Computed values

GGA-PBE run on ScGa2BP4 in #6, external pressure of 4 GPa finished: a = 6.274 angstrom, b = 3.632 angstrom, length of lattice vector c = 6.537 angstrom, calculated density = 3.558 g/cm³, mean nearest-neighbour distance = 2.182 angstrom, min. P–1NN distance = 1.977 angstrom
r2SCAN+rVV10 run on ZnSn3O4 in #99, external pressure of 3 GPa finished: a = 3.788 angstrom, length of lattice vector c = 8.741 angstrom, calculated density = 6.429 g/cm³, mean nearest-neighbour distance = 2.116 angstrom, min. Sn–1NN distance = 2.185 angstrom, d_max from Sn to its first coordination shell = 2.230 angstrom
PBE+D3(BJ) run on HfS3 (hafnium trisulfide) in #11 finished: a = 5.045 angstrom, b = 3.573 angstrom, length of lattice vector c = 8.876 angstrom, calculated density = 5.746 g/cm³, mean nearest-neighbour distance = 2.333 angstrom, cell angle beta (conventional cell) = 97.12 degrees [measured: a = 5.114, b = 3.608, c = 8.974 Å (monoclinic ZrSe3-type, powder XRD, on the paper's own axes), density = 5.7 g/cm³]
GGA-PBE run on Sr2FeMoO6 in Fm-3m, at 4.5 GPa finished: a = 7.894 angstrom, calculated density = 5.713 g/cm³, mean nearest-neighbour distance = 2.112 angstrom, average Fe-site bond length (6 nearest neighbors) = 2.015 angstrom [measured: Sr2FeMoO6 (double perovskite, Fm-3m) at ambient pressure: a = 7.888 Å; Sr2FeMoO6 (double perovskite, P4/mmm) at ambient pressure: density = 5714 kg/m³]
r²SCAN run on Ba2SrTi3O9 in #65, +2.4% uniaxial strain parallel to [100] finished: a = 5.753 angstrom, b = 16.77 angstrom, length of lattice vector c = 3.942 angstrom, calculated density = 5.672 g/cm³, mean nearest-neighbour distance = 2.145 angstrom, min. Ti–1NN distance = 1.971 angstrom
PBE+D3(BJ) run on NbMoSe2Te2 in #187 finished: a = 3.398 angstrom, length of lattice vector c = 13.44 angstrom, calculated density = 7.441 g/cm³, mean nearest-neighbour distance = 2.666 angstrom, min. Mo–1NN distance = 2.554 angstrom, d_max from Mo to its first coordination shell = 2.554 angstrom
GGA-PBEsol run on hexagonal cadmium telluride in #186, +1% uniaxial strain parallel to [1-100] finished: a = 4.598 angstrom, length of lattice vector c = 7.478 angstrom, calculated density = 5.865 g/cm³, mean nearest-neighbour distance = 2.803 angstrom, min. Cd–1NN distance = 2.803 angstrom, d_max from Cd to its first coordination shell = 2.808 angstrom [measured: unstrained CdTe (wurtzite, P63mc): a = 4.58, c = 7.5 Å, density = 5.9 g/cm³ (300 K)]
r²SCAN run on In5Bi3 in #140, external pressure of 1 GPa finished: a = 8.362 angstrom, length of lattice vector c = 12.96 angstrom, calculated density = 8.806 g/cm³, mean nearest-neighbour distance = 3.186 angstrom, min. In–1NN distance = 3.159 angstrom, d_max from In to its first coordination shell = 3.862 angstrom [measured: In5Bi3 (tetragonal, I4/mcm) at ambient pressure: a = 8.544, c = 12.68 Å]